Computed values

| compound | space group | system | experimental value | method | remark | result |
|---|---|---|---|---|---|---|
| Au$_{2}$Sn$_{3}$Pb | P4$_{2}$/mcm | - | - | GAM | - | V/N 29 Å³/atom |
| Sc$_{2}$ZrTaN$_{4}$ | P2/m | - | - | LDA | doubtful: it includes the strain energy of another functional's geometry | ΔH$_{f}$ -2.4 eV per atom |
| Sr2UMgO6 | Fm-3m | - | - | r2SCAN | - | m$_{h}$* (harmonic average over directions) 3.092 m₀; VRH shear modulus G 61.11 GPa; VRH Young's modulus 157.2 GPa; elastic stiffness coefficient c$_{11}$ 206.6 GPa; elastic stiffness coefficient c$_{12}$ 80.78 GPa |
| C$_{2}$N$_{4}$O$_{4}$Te$_{3}$ | C2/c | - | - | HSE06+D3 | - | theoretical min. direct gap 1.343 eV |
| PdSe2 | Pa-3 | - | PdSe2 (Pbca): volume = 21.20 Å³/atom (diffraction) | mBEEF | - | V/N 20 Å³/atom |
| Gd$_{2}$Co$_{2}$B$_{3}$C | P1 | at 1.5 GPa | - | PBEsol | - | unit cell dimension a 3.744 Å; b-axis length 3.799 Å; cell parameter along the c axis 7.302 Å; mass density 7.726 g/cm3; average distance from each atom to its closest neighbor 1.924 Å; smallest first-neighbour distance of gadolinium 2.638 Å |
| YbOCl | R-3m | -3% uniaxial strain along [11-20] | - | LAK | 4f levels left out | m$_{h}$* (harmonic average over directions) 1.983 m₀ |
| TiPt$_{2}$Se$_{3}$Te$_{3}$ | P3m1 | on the lattice of HfPt2Se3Te3 | - | r2SCAN+D3(BJ) | - | bulk modulus B$_{0}$ 33 GPa |
| W$_{4}$SiC | P4/mcc | - | - | r2SCAN | - | ΔH$_{f}$ 0.1 eV per atom |
| YNiAl$_{4}$Si$_{2}$ | R$\bar{3}$m | - | - | PBEsol | - | ΔH$_{f}$ -0.5 eV per atom |
| ZrNi$_{2}$In$_{3}$ | P6/mmm | - | - | vdW-DF2 | - | V/N 21 Å³/atom |
| HfO$_{3}$ | Cmcm | -0.5% biaxial strain in the (010) plane | - | r2SCAN+D3(BJ) | - | V/N 11 Å³/atom |
| AgYTe$_{2}$ | I$\bar{4}$2d | - | - | PET-OMat-S (machine-learned potential) | without LO-TO splitting | highest Γ-point phonon frequency 174 cm⁻¹ |
| Cs$_{3}$NbO$_{4}$ | Imm2 | -1.5% biaxial strain in the (001) plane | - | PBEsol | - | theoretical min. direct gap 3.531 eV |
| tantalum diselenide | R$\bar{3}$m | +2.4% uniaxial strain along [1-100] | - | MS1 | - | near-Fermi-level density of states (DOS, window half-width ≈ 0.2 eV) 0.560 states/eV per atom; average Fermi velocity 4.883 10⁵ m/s |
| In$_{2}$Si$_{2}$S$_{5}$O | Cm | - | - | r2SCAN+D3(BJ)-ATM | - | V/N 20 Å³/atom |
| FePd$_{2}$Pt$_{5}$ | I4/mmm | at 1.5 GPa | - | BEEF-vdW | - | near-Fermi-level density of states (DOS, window half-width ≈ 0.2 eV) 1.041 states/eV per atom; spin polarisation of the electronic states near the Fermi level -8.95 %; largest on-site spin moment 3.279 μ_B |
| NbSi2C3 | P3m1 | - | - | PBEsol | - | V/N 11 Å³/atom |
| CoPt$_{2}$Cu$_{3}$ | Pmmm | - | - | EAM (force field) | - | lowest zone-center optical phonon frequency (negative if imaginary) 50.25 cm⁻¹ |
| hafnium monoxide | P$\bar{6}$2m | -3% uniaxial strain along [11-20] | - | r2SCAN | - | strain energy 11.94 meV per atom; σ (uniaxial, tension positive) -10.26 GPa |
| VW$_{3}$ | Immm | - | - | PBEsol | - | V/N 15 Å³/atom |
| MgVO3 | Cmcm | +0.8% biaxial strain in the (100) plane | - | r2SCAN | - | electron band mass 2.32 m₀ |
| Au$_{4}$Zn$_{4}$Ge | I4/mmm | - | - | HSE12s | - | near-Fermi-level density of states (DOS, window half-width ≈ 0.2 eV) 0.247 states/eV per atom |
| Ba2BiNbO6 | P-1 | - | Ba2BiNbO6 (double perovskite, R-3): smallest direct gap = 3.24 eV (film, UV-vis transmission and reflection) | LDA | - | theoretical min. direct gap 2.059 eV |